Computed values

- Zn2OS (I-42d, no. 122): WC effective mass of electrons 0.15 m₀
- CrPt6Ga (P4/mmm, no. 123), Al atom occupying a Ga lattice site (Al_Ga), site fraction 1/4: BEEF-vdW (remark: doubtful: it includes the strain energy of another functional's geometry) ΔE_sub -1.0 eV
- SrAg2Te2 (C2/c, no. 15), (0 0 1) facet, 10.1-Å-thick slab: DFT (PBEsol) IP 4.8 eV
- YCu3Al2 (Cmcm, no. 63), neutral antisite Al on the Y sublattice (Al_Y), 24-atom host supercell, chemical potentials taken from the elemental phases: r2SCAN meta-GGA energy of formation 2.2 eV
- WNi2Si3 (Pmc21, no. 26): WC (remark: doubtful: it includes the strain energy of another functional's geometry) E_form -0.5 eV per atom
- CrCo (Pmma, no. 51): r2SCAN meta-GGA (remark: doubtful: a missing or small moment may come from starting with too little spin, or none) E_form 0.3 eV per atom
- In4NP2As (Cm, no. 8), (0 1 0) facet, 6.0-Å-thick slab: r2SCAN meta-GGA surface formation energy 0.7 J m-2
- TbNi2P2 (I4/mmm, no. 139), (1 0 0) facet, 3.8-Å-thick slab: HSE06 hybrid DFT density of states within about 0.2 eV of the Fermi energy 0.386 states/eV per atom, spin polarisation near the Fermi level 52.07 %, largest local magnetic moment (spin contribution) 6.096 μB
- FeSi (Pm-3m), (110) surface, 9.7 Å film: DFT (PBEsol) surface formation energy 2.0 J m-2
- Co2GaAl (Fm-3m): DFT (PBEsol) V/N 11 Å³ per atom
- Ca2CoNi3P4 (P-4m2, no. 115), neutral Ca vacancy (V_Ca), 40-atom host supercell, chemical potentials taken from the elemental phases: DFT (PBEsol) energy of formation 3.6 eV
- dimagnesium silicide (P-62m, no. 189), Al atom occupying a Si lattice site (Al_Si) (site 2 of 2), site fraction 1/18: optB88-vdW density of states within about 0.4 eV of the Fermi energy 0.237 states/eV per atom
- Fe2CoAl4 (I4/mmm, no. 139), neutral Al self-interstitial (Al_i), 28-atom host supercell, chemical potentials taken from the elemental phases: N12 (remark: doubtful: it includes the strain energy of another functional's geometry) energy of formation -1.5 eV
- PdNb2S6 (C2/m, no. 12), Cl atom occupying a S lattice site (Cl_S) (site 1 of 3), site fraction 1/18: rVV10 ΔE_sub -0.3 eV
- WMo2Se3Te3 (Cm, no. 8), isolated sheet, 1-layer: HSE06+D3 (remark: doubtful) electron affinity (EA) 3.3 eV
- HfIrCoAl (F-43m, no. 216), (1 1 0) facet, 6.5-Å-thick slab: DFT (PBEsol) density of states within about 0.2 eV of the Fermi energy 0.662 states/eV per atom, largest local magnetic moment (spin contribution) 0.000 μB
- ZnO (F-43m), As substituting for Zn, 1 in 16: HSE06 hybrid DFT theoretical maximum bandgap in the neighbourhood of the Fermi energy 1.902 eV, theoretical energy gap between occupied and unoccupied states 0.000 eV; vs experiment: undoped ZnO (zinc blende, F-43m): band gap = 3.27 eV
- wolframite-type magnesium molybdate, Ag atom occupying a Mo lattice site (Ag_Mo), 25% Ag-doped: DFT-LDA total spin moment ms of the cell 0.997 μB, largest local magnetic moment (spin contribution) 0.302 μB
- rock salt indium monoarsenide, Si atom occupying an As lattice site (Si_As), 3.7% Si-doped: HSE06 hybrid DFT density of states within about 0.4 eV of the Fermi energy 0.426 states/eV per atom
- Rb3FeO3 (C2/m, no. 12), F atom occupying an O lattice site (F_O) (5-fold site), site fraction 1/12: r2SCAN meta-GGA total spin moment ms of the cell 1 μB, largest local magnetic moment (spin contribution) 3.685 μB
- TiPdGe (P31m, no. 157), vanadium atom occupying a Ti lattice site, site fraction 1/9: HSE06 hybrid DFT density of states within about 0.4 eV of the Fermi energy 0.383 states/eV per atom
- Zr2TiPdTe8, isolated sheet: HSEsol theoretical energy gap between occupied and unoccupied states 0.199 eV
- diantimony tritelluride (C2/m, no. 12): HSE06+D3(BJ) theoretical band gap Eg 0.5 eV; vs experiment: Sb2Te3 (rhombohedral tetradymite-type, R-3m): band gap = 0.24 eV (300 K, tunnelling spectroscopy)
- Y8As3PS3 (R-3m, no. 166), neutral P self-interstitial (P_i), simulation box of 30 atoms: HISS density of states within about 0.4 eV of the Fermi energy 0.277 states/eV per atom
- chromium silicon tritelluride (R-3, no. 148), Ge atom occupying a Si lattice site (Ge_Si), site fraction 1/6: rev-vdW-DF2 ΔE_sub 0.1 eV
- Ti3In (Pm-3m, no. 221), (1 1 1) facet, 9.5-Å-thick slab: PET-OMAD-S (machine-learned potential) surface formation energy 1.6 J m-2
- PbRu2O6 (P-31m, no. 162), neutral antisite Pb on the Ru sublattice (Pb_Ru), simulation box of 27 atoms: DFT (PBEsol) (remark: doubtful) total spin moment ms of the cell 0.129 μB, largest local magnetic moment (spin contribution) 0.698 μB
- diarsenic triselenide (P-3m1, no. 164), isolated sheet, 1-layer: GW (G0W0 from r2SCAN) theoretical band gap Eg 1.3 eV; vs experiment: bulk As2Se3 (amorphous): optical gap = 1.8 eV (300 K, optical absorption)
- Rb2NaIrCl6 (P-3m1, no. 164), (11-20) facet, 14.0-Å-thick slab: BLYP IP 5.0 eV
- Nb4NiPt3Si8 (I-42m, no. 121): PET-OMat-S (machine-learned potential) V/N 15 Å³ per atom
- Ga4P3Sb (I-42m, no. 121), (1 0 0) facet, 14.0-Å-thick slab: optPBE-vdW IP 4.8 eV
- Sc2TaBC (C2, no. 5): PET-OMat-S (machine-learned potential) E_form -0.4 eV per atom